Calculated properties

SrRu2O6 in P-31m, -0.8% biaxial strain parallel to (10-10) / PET-MAD-S 1.6 (machine-learned potential) / mean atomic volume: 13.5 Å³ per atom
CsCl-type zirconium cobalt / r2SCAN (remark: not the ground state) / mean atomic volume: 16.5 Å³ per atom [observed: volume = 16.29 Å³/atom (diffraction)]